First-principles data

* CaAg2La [Immm]: HSE06 density of states within about 0.4 eV of the Fermi level 0.635 states/eV per atom, highest zone-centre vibration of the computed cell 167.0 cm⁻¹
* C2HgN2 [I-42d], at 0.5 GPa: rVV10 (remark: without LO-TO splitting) top optical phonon 2193 cm⁻¹ [experiment: C2HgN2 (I-42d) at ambient pressure: highest zone-centre phonon 2194 cm⁻¹ (infrared spectroscopy)]
* Ru2CoAl3 [P4/mmm]: HSE06 energy of formation -0.71 eV per atom
* CaAgGa2Si [Imm2]: r2SCAN energy of formation -0.35 eV per atom
* In2GaP3 [P3m1], -2.25% biaxial strain in the (0001) plane, other dimensions held: GW (G0W0 from PBE) calculated smallest direct gap 1.328 eV
* MgZn2S2Se [I-4m2]: LDA elastic Debye temperature 298.7 K
* SnSi3 [Cmcm], -2.25% biaxial strain in the (100) plane, other dimensions held: TASK density of states within about 0.2 eV of the Fermi level 0.163 states/eV per atom
* antiperovskite Ca3SnO [Pm-3m], +1.5% biaxial strain in the (111) plane: optB88-vdW volume 22.7 Å³ per atom [experiment: unstrained Ca3SnO (Pm-3m): volume 22.59 Å³/atom (diffraction)]
* In2CF2 [P-3m1]: rVV10 energy of formation -0.85 eV per atom
* La3YIn2Se3S3 [Cm]: PBEsol (remark: without LO-TO splitting) top optical phonon 239 cm⁻¹
* NaLi2BiBr6 [R-3]: r2SCAN mean electron mass 0.92 electron masses
* Cu2SnSb [R3m]: vdW-DF-cx (remark: doubtful: it includes the strain energy of another functional's geometry) energy of formation 0.23 eV per atom